Q: What does MACE-MPA-0 (machine-learned potential) give for alumotantite (AlTaO$_4$)?
A: The V/N is 10 Å³/atom.
Measurements on it find a volume of 10.06 Å³/atom (diffraction).

Q: What does PBE+D3(BJ) give for HfTaSe$_4$ (P2/m)?
A: The V/N is 22 Å³/atom.

Task: estimate the PET-OMAD-S (machine-learned potential) result for ScAuSi (P$\bar{6}$m2).
Answer: V/N 17 Å³/atom
Experiment gives ScAuSi (P-6m2) a volume of 17.42 Å³/atom (diffraction).

Q: What does GGA-PBEsol give for ScZrGa$_2$ (Pmmm)?
A: The V/N is 18 Å³/atom.